Simulation summary

In4SbTe3 [I4/mmm] was studied in Meep, on r2SCAN, where its 193 nm extinction ratio as a wire-grid polarizer equals 13.6 dB and its transmittance of the wire-grid polariser at a wavelength of 193 nm equals 26 %. Within DFT (r2SCAN), CdO [Fm-3m] is found to have a phonon mean free path at 50% cumulative lattice thermal conductivity at 300 K (BTE, r2SCAN) of 60.2 nm and a r2SCAN BTE 4ph share of heat-carrying phonon scattering at T = 300 K of 22.1 %. BaSrZnWO6 [F-43m] was studied in hybrid DFT (HSE06), where its calculated smallest direct gap equals 4.65 eV, its calculated band gap with SOC equals 4.52 eV, its calculated density equals 7.29 g/cm^3 and its energy above the lowest-energy combination of other phases equals 16 meV atom⁻¹. Experiment gives BaSrZnWO6 (Fm-3m) a band gap of 3.5 eV (powder, 295 K, diffuse reflectance). Within DFT (r2SCAN), the (0001) surface of Zr4CuAl [P-6m2] is found to have a surface energy per unit area of 1.79 J m-2. NdCaNaF₆ [#143] was studied in DFT (r2SCAN), where its average volume per atom equals 12.8 Å^3/atom. CdAg₂SiSeS₃ [#8] was studied in DFT (r2SCAN), where its formation energy per atom equals -0.53 eV per atom. Au₄GeO₄ [#86] was studied in AMSET without the carriers' screening of phonons (r2SCAN's bands fitted to HSE06's, with spin-orbit coupling), where its hole mobility at 600 K (AMSET) equals 9 cm²/(V s), its p-type PF_max (AMSET, 600 K) equals 11.3 μW/(cm K²), its S (AMSET, p = 10¹⁹ cm⁻³, T = 600 K) equals 499 uV/K, its dimensionless figure of merit at 600 K, optimized over hole concentration, for an assumed phonon thermal conductivity equals 0.54, its hole mobility μh at 600 K along the second-highest-mobility axis (AMSET) equals 10 cm²/(V s) and its inverse hole lifetime due to polar phonons in the impurity-free crystal at 600 K equals 72.2 per ps. Tl2CdSnTe4 [I-42m] (gap: own, wavelength: 589, thickness: 500) was studied in DFT (r2SCAN), where its calculated absorption onset relative to the band gap equals 0.69 eV, its calculated Kane energy at the minimum direct band gap equals 0.00 eV, its n at 589 nm equals 4.34 and its birefringence at 589 nm equals 1.026. Within DFT (r2SCAN), CdBeGe₂As₄ [#82] is found to have a lattice thermal conductivity κa at 300 K from r2SCAN BTE calculations of 15.18 W/(m·K), a κL along b at 300 K (r2SCAN, phonon BTE) of 15.18 W/(m·K), a phonon thermal conductivity along the c axis at 300 K from r2SCAN Boltzmann transport calculations of 12.10 W/(m·K), a phonon mean free path at 50% cumulative lattice thermal conductivity at 300 K (BTE, r2SCAN) of 281.9 nm, a r2SCAN-BTE orientationally averaged lattice thermal conductivity at 300 K in the isotopically pure limit of 14.70 W/(m·K) and a r2SCAN BTE 4ph share of heat-carrying phonon scattering at T = 300 K of 10.2 %. V₄CuO₁₁ [#8] was studied in r2SCAN+U with independent particles and r2SCAN+U's gap, where absorption reaches 1 per μm (remark: by direct transitions alone, 0.31 eV above the indirect gap), where its threshold energy hν for an absorption coefficient of 1 per micron equals 1.83 eV. The (100) surface of NaBa3O2 [P21/m] was studied in DFT (r2SCAN), where its E_vac − EF equals 2.19 eV. β-NbON was studied in hybrid DFT (HSE06), where its κph(300 K) along a from HSE06 Boltzmann transport calculations equals 20.07 W/(m·K), its κL along b at 300 K (BTE, HSE06) equals 21.20 W/(m·K), its lattice thermal conductivity along the c axis at 300 K (BTE, HSE06) equals 20.23 W/(m·K), its MFP below which phonons contribute 50% of κ_lat at 300 K (HSE06, BTE) equals 53.0 nm, its average isotopically pure lattice thermal conductivity at 300 K (BTE, HSE06) equals 20.57 W/(m·K) and its HSE06-BTE ratio of four-phonon to total scattering for heat-conducting modes at T = 300 K equals 2.4 %. Within DFT (r2SCAN), Nb₂C(011̄3) surface [#164] is found to have a surface energy per unit area of 2.79 J m-2. Within r2SCAN+U with the gap of HSE06, with independent particles, α-V₂CoO₆ [#12] is found to have an imaginary part of the film's refractive index at 248 nm of 1.56 and a film n at 248 nm of 2.69. Zr₄N(010) surface [#64] was studied in DFT (r2SCAN), where its E_vac − EF equals 3.35 eV. Bi₂Mg [#227] was studied in r2SCAN+rVV10, where its plasma frequency along the a axis equals 6.38 eV, its plasma frequency along the b axis equals 6.38 eV, its Drude plasma frequency for E ∥ c equals 6.38 eV and its max. eigenvalue of the ωp tensor equals 6.38 eV. Within DFT (r2SCAN), InZnTi₂ [#123] is found to have an average volume per atom of 17.4 Å^3/atom. trilayer nickelate Ni₃La₄O₈ was studied in r2SCAN+U, where its bulk modulus B equals 142 GPa. When it is measured, the bulk modulus is 134 GPa (synchrotron powder XRD in a diamond anvil cell). Within Boltzmann equation in the hybrid HSE06, Mn2FeCr3O8 [R-3m] (temperature: 300) (remark: without scattering by spins) is found to have a direction-averaged lattice thermal conductivity κ_lat at 300 K from the HSE06 phonon BTE of 26.35 W/(m·K), a HSE06-BTE phonon thermal conductivity at 300 K, minimised over all directions of 26.13 W/(m·K) and a HSE06 Boltzmann-transport lattice thermal conductivity anisotropy (highest/lowest direction) at 300 K of 1.01. Within G0W0 from r2SCAN, B₄C [#8] is found to have an electron energy at the onset of rapid impact ionization from G0W0 of 7.44 eV, a calculated G0W0 quasiparticle gap used in the ionisation rate calculation of 4.04 eV, an onset energy of fast impact ionization for holes (G0W0) of 6.7 eV and a one-shot GW lifetime of electrons 15 eV above the bottom of the conduction band of 1.00 fs. In the lab, B4C (icosahedral, R-3m) shows a band gap of 2.0 eV. SrSn(PO4)2 [C2/c] was studied in DFT (r2SCAN), where its calculated density equals 4.10 g/cm^3, its energy above the lowest-energy combination of other phases equals -13 meV atom⁻¹ and its crystal binding energy relative to isolated atoms equals 5.46 eV per atom. Experiment gives SrSn(PO4)2 (C2/c) a density of 4.146 g/cm³ (single crystal, 298 K, X-ray density, single-crystal X-ray diffraction). Within DFT (r2SCAN), Cd₉Ru₄La₁₁ [#65] is found to have an average volume per atom of 27.2 Å^3/atom. Within r2SCAN+rVV10, ZnCd₂Se₃ [#36] is found to have a net spin moment of 0.00 μ_B/atom. W₂Sc₂C₃ [#12] was studied in DFT (r2SCAN), where its average volume per atom equals 12.9 Å^3/atom. Within r2SCAN+rVV10, Sc₃SbTe₂ [#166] is found to have a redness minus yellowness (a* − b*) of 9.1. Within DFT (r2SCAN), Sc4Bi3Se [R-3m] is found to have a net spin moment of 0.00 μ_B/atom. Li2FeSiO4 [Pmn21] (temperature: 300) was studied in r2SCAN+U, where its four-phonon contribution to the total scattering rate of heat-carrying phonons at 300 K (BTE, r2SCAN+U) equals 6.3 % and its phonon mean free path at 50% cumulative lattice thermal conductivity at 300 K (BTE, r2SCAN+U) equals 61.2 nm. Ru₇W [#187] was studied in DFT (r2SCAN), where its net spin moment equals 0.00 μ_B/atom. Within r2SCAN+rVV10, Ho₃ONSe₂ [#12] (remark: 4f moments left out) is found to have a net spin moment of 0.00 μ_B/atom. Within HSEsol, of the electrons alone, at long wavelengths, K2CuNbSe4 [Fddd] is found to have a n_max − n_min of 0.341 and a real part of the refractive index of 2.180. IrNdGeSi [#63] was studied in DFT (r2SCAN), where its formation energy per atom equals -1.00 eV per atom. PbBiO2I [I4mm] was studied in r2SCAN with spin-orbit coupling, where its spin splitting at the top of the valence band with the r2SCAN meta-GGA equals 23 meV, its CBM spin splitting (r2SCAN) equals 414 meV, its r²SCAN linear spin-splitting constant α_CBM equals 1.96 eV Å, its relative weight of the Rashba component in the r2SCAN conduction-band-edge spin texture equals 100 % and its r²SCAN single-axis weight of the spin polarisation at the bottom of the conduction band equals 50 %.